Computed values

Compound; Space group; Case; Theory; Result; measured
TiW₃CN₃; #156; -; PET-OMat-S (machine-learned potential); volume 10.3 Å³/atom; -
Li2InBiS4; C2/m; -; PET-MAD-S 1.6+D3(BJ) (machine-learned potential); energy of formation -1.07 eV/atom; -
Ta₂Ru₂Ni₃Si₈; #160; +1% biaxial strain in the (0001) plane; MACE-MPA-0 (machine-learned potential); volume 15.1 Å³/atom; -
Ba8As4OH2; I4/mmm; -0.5% uniaxial strain along [001]; GGA-PBEsol; "lattice constant a 5.016 Å; lattice constant c 35.33 Å; density 5.292 g/cm³; mean distance to the nearest neighbour 2.792 Å; shortest distance from Ba to its first shell of neighbours 2.508 Å; longest distance from Ba to its first shell of neighbours 3.947 Å"; -
Bi2RuFeO6; R3; +1.6% uniaxial strain along [0001]; r2SCAN meta-GGA; "density of states within about 0.2 eV of the Fermi level 0.360 states/eV per atom; spin polarisation near the Fermi level -99.98 %; largest spin moment on one atom 3.932 μB; energy relative to the unstrained cell 0.663 meV/atom; uniaxial stress, positive in tension 1.280 GPa"; -
Pb₂HfTiO₆; #25; +0.5% biaxial strain in the (100) plane; SevenNet-0+D3(BJ) (machine-learned potential); volume 13.7 Å³/atom; -
PbMg₅S₃Se₃; #8; at 4 GPa; GGA-PBEsol; volume 23.9 Å³/atom; -
TaW2MoSi8; P2/m; -; GGA-PBE; energy of formation -0.39 eV/atom; -
GaAlN₂; #156; -2.4% biaxial strain in the (0001) plane, other dimensions held; GGA-PBE; "mean distance to the nearest neighbour 1.894 Å; shortest distance from Al to its first shell of neighbours 1.884 Å; longest distance from Al to its first shell of neighbours 1.887 Å"; -
Hf₂Zr₃N₅; #166; -1.2% uniaxial strain along [1-100]; GGA-PBEsol; "lattice constant a 3.171 Å; lattice constant c 39.54 Å; density 10.06 g/cm³; mean distance to the nearest neighbour 2.238 Å; shortest distance from N to its first shell of neighbours 2.220 Å; longest distance from N to its first shell of neighbours 2.300 Å"; -
VCoSi; #216; -; DFT-LDA; energy of formation -0.65 eV/atom; -
Ge4S2SeTe; Pm; +1% biaxial strain in the (001) plane; GW (G0W0 from PBE); theoretical smallest direct gap 1.109 eV; -
CaSnHf₂O₆; #123; -; GGA-PBEsol; "density 7.494 g/cm³; mean distance to the nearest neighbour 2.199 Å; lattice constant a 4.076 Å; lattice constant c 8.161 Å; mean distance from the Ca site to its 12 nearest neighbours 2.848 Å"; -
Zr₂HfN₃; #164; on the lattice of Zr2TiN3; GGA-PBEsol; "elastic constant C33 527.2 GPa; elastic constant C44 261.4 GPa; Poisson's ratio (Hill average) 0.270; longitudinal speed of sound in a polycrystal 7.737 km/s; transverse speed of sound in a polycrystal 4.345 km/s; elastic Debye temperature 647.8 K"; -
Cu₂CdSnO₄; #107; -; rev-vdW-DF2; density of states within about 0.2 eV of the Fermi level 0.397 states/eV per atom; -
SrEu; Cmmm; -; PBE+D3(BJ)+U; theoretical band gap 0.00 eV; -
TaIrCo₂; #123; +2.25% shear strain between [110] and [001]; GGA-PBE; lowest optical phonon at the zone centre (negative if imaginary) 122.1 cm⁻¹; -
CdHgSSe; #156; -; GGA-PBE; volume 28.4 Å³/atom; -
Cd3ZnTe2Se2; Cmm2; +0.5% biaxial strain in the (010) plane; PBE0@PBE; theoretical smallest direct gap 1.919 eV; -
FeCoPdNi; #47; +1.5% biaxial strain in the (100) plane; GGA-PBEsol; "lattice constant a 3.495 Å; lattice constant b 3.634 Å; lattice constant c 3.747 Å; density 9.767 g/cm³; mean distance to the nearest neighbour 2.521 Å; shortest distance from Ni to its first shell of neighbours 2.521 Å"; -
RhCo11; Pmm2; at 15 GPa; GGA-PBEsol; "density of states within about 0.4 eV of the Fermi level 1.107 states/eV per atom; spin polarisation near the Fermi level -18.23 %; largest spin moment on one atom 1.593 μB"; -
In₂TeS; #69; +2.4% shear strain between [100] and [010]; GGA-PBE; "energy relative to the unstrained cell 0.416 meV/atom; shear stress 0.176 GPa"; -
MgCu₂SnS₄; #82; +0.75% uniaxial strain along [001]; GGA-PBEsol; mean electron mass 0.09 m_e; -
LaIrSi-type BaPtAs; -; -; r2SCAN meta-GGA; theoretical band gap 0.00 eV; -
Cu₂InAlO₄; #164; -0.5% uniaxial strain along [0001]; HSE06 hybrid DFT; theoretical smallest direct gap 3.214 eV; -
HfZr₂S₅Se; #156; -; PET-OMat-S+D3(BJ) (machine-learned potential); energy of formation -1.63 eV/atom; -
ScGe₂SbTe₅; #156; -; HSE06 hybrid DFT; theoretical band gap 0.65 eV; -
CdZn₄S₅; #156; -; GGA-PBEsol; mean electron mass 0.18 m_e; -
cubic perovskite magnesium titanate; -; -; rigid-ion Morse (force field); volume 11.1 Å³/atom; MgTiO3 (R-3): volume = 10.25 Å³/atom (diffraction)
SrCuOS; #6; -3% uniaxial strain along [100]; DFT-LDA; "longest distance from S to its first shell of neighbours 2.568 Å; mean transverse strain 1.178 %"; -
Sr₃HfTi₂O₉; #164; -; DFT-LDA; theoretical band gap 2.27 eV; -
O3-lithium cobalt oxide; -; +2% biaxial strain in the (0001) plane; GGA-PBE; "energy relative to the unstrained cell 7.653 meV/atom; mean in-plane stress, positive in tension 7.656 GPa"; -